La6Mg23C (Fm-3m): calculated and measured properties

### Volume
| source | value | notes |
|---|---|---|
| r²SCAN | 25.63 Å³/atom | calculated |
| lab | 26.03 Å³/atom | 298 K, diffraction |